{"compound": "HfMoAl", "space_group": "Amm2, orthorhombic", "system": "(100) facet", "method": "PET-MAD, on structures that it relaxed and DFT didn't", "remark": "on the MoAl2 side of (100), next to Mo", "MLIP activation barrier E_a for CH4 dissociation from the gas phase at MLIP-optimized geometries [eV]": 0.353, "MLIP activation barrier E_a for dissociation of adsorbed CH4 at MLIP-optimized geometries [eV]": 0.74, "CH4 dissociation TS energy from a machine-learning potential on structures it optimized [eV]": 0.35, "MLIP energy of adjacent coadsorbed CH4 fragments (MLIP-relaxed structures) [eV]": -0.31}
{"compound": "Sc5HfN6", "space_group": "C2/m, monoclinic", "method": "r²SCAN", "formation energy [eV/atom]": -2.2}
{"compound": "RbScHBP2O9", "space_group": "P-1", "method": "r²SCAN", "V/N [Å3/atom]": 12, "lab value": "volume = 12.35 Å³/atom (293 K, diffraction)"}
{"compound": "ZrNiGa", "space_group": "P-62m, hexagonal", "method": "r²SCAN+rVV10", "magnetization M [μB per atom]": 0.0}
{"compound": "lithium thiocyanate", "space_group": "Pnma, orthorhombic", "method": "HSE06", "formation energy [eV/atom]": -0.4}
{"compound": "Ni2Zn3Ge", "space_group": "Fd-3m, cubic", "method": "r²SCAN+rVV10", "theoretical bandgap [eV]": 0.0}
{"compound": "Ti3Ge", "space_group": "I-4, tetragonal", "system": "(110) facet", "method": "r²SCAN", "surface energy per unit area [J/m^2]": 1.8}
{"compound": "Mg3ZnSe4", "space_group": "P-43m, cubic", "method": "r²SCAN", "V/N [Å3/atom]": 25}
{"compound": "Be2Si2AsP3", "space_group": "C2, monoclinic", "system": "H interstitial defect", "method": "r²SCAN, against HSE06's band edges", "donor transition level below the conduction band minimum [eV]": 0.52, "deepest defect transition level, from the nearer of the VBM and CBM [eV]": 0.52, "acceptor CTL w.r.t. VBM [eV]": 1.16, "formation energy of H_i⁺ at the VBM [eV]": 0.97}
{"compound": "Fe5Ge", "space_group": "C2/m, monoclinic", "method": "r²SCAN", "formation energy [eV/atom]": -0.1}
{"compound": "Mg4Al3Cr4AsS16", "space_group": "P2/m, monoclinic", "system": "(001) facet", "method": "r²SCAN", "remark": "may be polar", "surface energy per unit area [J/m^2]": 0.8}
{"compound": "Bi2Se2S", "space_group": "Pnma", "method": "HSE06", "theoretical direct gap E_g^dir [eV]": 1.54}
{"compound": "V4GaC3", "space_group": "P6_3/mmc, hexagonal", "system": "(10-10) facet", "method": "RPBE", "energy of adsorption of CO (GGA-RPBE) [eV]": -1.199}
{"compound": "Sr3P4", "space_group": "Fdd2, orthorhombic", "method": "r²SCAN", "formation energy [eV/atom]": -1.1}
{"compound": "MnGeBr4", "space_group": "C2/m, monoclinic", "method": "r²SCAN+U+rVV10", "magnetization M [μB per atom]": 0.0}
{"compound": "Sc6NiSb2", "space_group": "P-62m, hexagonal", "method": "r²SCAN", "formation energy [eV/atom]": -0.7}
{"compound": "Mn5Ga3", "space_group": "Cmmm, orthorhombic", "method": "r²SCAN", "B_0 [GPa]": 78}
{"compound": "La2ZrO5", "space_group": "C2/c, monoclinic", "method": "HSE06", "formation energy [eV/atom]": -3.6}
{"compound": "Pd3Bi", "space_group": "Pmma, orthorhombic", "method": "RPBE", "hydrogen adsorption energy calculated with the RPBE functional [eV]": -0.42, "oxygen adsorption energy calculated with the RPBE functional [eV]": 1.83, "difference in energy of adsorption (H minus O) at the GGA-RPBE level [eV]": -2.25}
{"compound": "K2Pb2O3", "space_group": "I2_13, cubic", "method": "r²SCAN+rVV10", "V/N [Å3/atom]": 21, "lab value": "volume = 21.31 Å³/atom (diffraction)"}
{"compound": "MgHg2", "space_group": "I4/mmm, tetragonal", "method": "RPA on RPBE's orbitals, for r²SCAN's lowest face", "surface formation energy calculated within the random-phase approximation (RPA) [J/m^2]": 0.53}
{"compound": "TlPaO3", "space_group": "Pm-3m, cubic", "method": "HSE06", "theoretical direct gap E_g^dir [eV]": 4.20}
{"compound": "AgCu2AsS4", "space_group": "Pmn2_1, orthorhombic", "method": "an optimally tuned hybrid with spin-orbit coupling", "theoretical bandgap [eV]": 1.3}
{"compound": "Mg5Te4S", "space_group": "I-4, tetragonal", "method": "DD-r²SCANH with spin-orbit coupling", "E_g^dir − E_g (DD-r2SCANH) [eV]": 0.00}
{"compound": "PtAs", "space_group": "P6_3/mmc, hexagonal", "system": "(11-21) facet", "method": "r²SCAN", "surface energy per unit area [J/m^2]": 0.6}
{"compound": "CaCu2Si2", "space_group": "I4/mmm, tetragonal", "method": "r²SCAN", "ΔE for the lowest-energy site swap of two unlike atoms [eV]": 1.07}
{"compound": "Ag2AlBS4", "space_group": "I-4, tetragonal", "method": "an optimally tuned hybrid (PBE-based, with a spin-orbit correction)", "excess of the minimum direct energy gap over E_g as predicted by the optimally tuned hybrid [eV]": 0.20}
{"compound": "TaMo", "space_group": "Cmmm, orthorhombic", "system": "(010) facet", "method": "r²SCAN", "surface energy per unit area [J/m^2]": 2.7}
{"compound": "Pd5AuIn3", "space_group": "P63/mcm", "system": "(10-12) surface", "method": "r²SCAN", "surface energy per unit area [J/m^2]": 1.2}
{"compound": "γ-Ni31Si12", "system": "(10-10) facet, spin-paired calculation", "method": "GGA-PBEsol", "surface energy per unit area [J/m^2]": 2.2}
{"compound": "NiSi2", "space_group": "Fm-3m", "method": "revTPSS", "formation energy [eV/atom]": -0.4, "lab value": "formation enthalpy = -0.299 eV/atom (CaF2 type)"}
{"compound": "Er3Rh3Ga8", "space_group": "Immm", "system": "(011) surface", "method": "r²SCAN", "surface energy per unit area [J/m^2]": 1.4}